Computed values

formula	space group	case	theory	volume [A^3/atom]	lab value
Nb<sub>2</sub>AsP	Cm	[001] axis strained uniaxially by -2%	DFT-PBEsol	16	-
Mg<sub>2</sub>SSe	P-4m2	[110] axis strained uniaxially by +0.5%	WC	24	-
antiperovskite Cr3GaN	Pm-3m	+1.5% uniaxial strain along [111]	DFT-PBE	11	-
MgSiSb2O8	Amm2	-	DFT-r2SCAN	12	-
SnSi<sub>5</sub>Ge<sub>6</sub>	Cm	[100] axis strained uniaxially by +2.4%	GFN1-xTB (tight binding)	24	-
zirconium tungsten molybdenum nitride (Zr<sub>3</sub>WMo<sub>2</sub>N<sub>6</sub>)	P3m1	external pressure of 15 GPa	PET-MAD-S 1.6 (machine-learned potential)	11	-
WMoGe<sub>2</sub>Si<sub>2</sub>	Amm2	(001) in-plane biaxial strain of +0.5%	DFT-PBE	15	-
BiSbO<sub>2</sub>Se<sub>2</sub>	Cmmm	-	DFT-PBE	22	-
TaNb3C2N2	Cm	+1% uniaxial strain along [010]	DFT (LDA)	12	-
SnZnSSe	P-6m2	-	rev-vdW-DF2	29	-
Ga<sub>6</sub>N<sub>3</sub>P<sub>2</sub>As	P3m1	(0001) in-plane biaxial strain of -2.4%	DFT-r2SCAN	15	-
CuVSSe	Pmm2	(001) in-plane biaxial strain of +1%	DFT-PBEsol	20	-
Pt<sub>2</sub>AuAg intermetallic	P2/m	(001) in-plane biaxial strain of +1.5%	EAM (force field)	16	-
lead scandium vanadium oxide (Pb<sub>2</sub>ScVO<sub>6</sub>)	Amm2	-	DFT-r2SCAN	14	-
gallium aluminum arsenide (GaAl<sub>4</sub>As<sub>5</sub>)	R3m	(11-20) in-plane biaxial strain of -0.5%	DFT-PBEsol	23	-
hafnium oxide (HfO<sub>2</sub>)	C2/m	(100) in-plane biaxial strain of +1.6%	vdW-DF2	16	unstrained HfO2 (P21/c): volume 11.53 Å³/atom (diffraction)
β-tin selenide	-	(010) in-plane biaxial strain of +2%	DFT (LDA)	26	unstrained SnSe (Fm-3m): volume 27.27 Å³/atom (diffraction)
Ag<sub>2</sub>AuSn intermetallic	Fm-3m	-	MACE-MPA-0 (machine-learned potential)	20	-
PdAu	R-3m	-0.5% biaxial strain in the (0001) plane	DFT-PBEsol	16	-
Fe<sub>2</sub>Co<sub>4</sub>InAl intermetallic	R-3m	(0001) in-plane biaxial strain of +3.6%	DFT-PBEsol	13	-
TaSiC<sub>2</sub>	P3m1	ordered P3m1 structure with 12% unlike-atom pairs	DFT-PBE	12	-
niobium tungsten sulfide (NbWS<sub>4</sub>)	Cm	-	GFN1-xTB (tight binding)	16	-
zinc-blende GaP	F-43m	-	DFT-PBEsol	20	volume 20.24 Å³/atom (diffraction)
rock-salt hafnium carbide	Fm-3m	[001] axis strained uniaxially by -2%	PET-MAD-S 1.6 (machine-learned potential)	12	-
AlB3As4	Pmm2	-	r2SCAN+D3(BJ)	20	-
hafnium titanium selenide (HfTi<sub>4</sub>Se<sub>10</sub>)	P-3m1	(0001) in-plane biaxial strain of -2.4%	PBE+D3(BJ)	20	-
Ni<sub>4</sub>MgPb intermetallic	P-6m2	external pressure of 10 GPa	revPBE	14	-
SnPb<sub>3</sub>CGe<sub>3</sub>	Cm	-	DFT-PBE	28	-
yttrium rhenium ruthenium silicide (YReRu<sub>2</sub>Si<sub>2</sub>)	Cmmm	[100] axis strained uniaxially by +1%	DFT-PBE	16	-
magnesium cadmium mercury telluride (MgCd<sub>2</sub>Hg<sub>3</sub>Te<sub>6</sub>)	P3m1	-	DFT-r2SCAN	35	-
magnesium zinc oxide (Mg<sub>3</sub>ZnO<sub>4</sub>)	Pm-3m	[111] axis strained uniaxially by -1.5%	PET-OMat-S (machine-learned potential)	10	-
Mg<sub>2</sub>AuSn intermetallic	F-43m	-	DFT-r2SCAN	21	-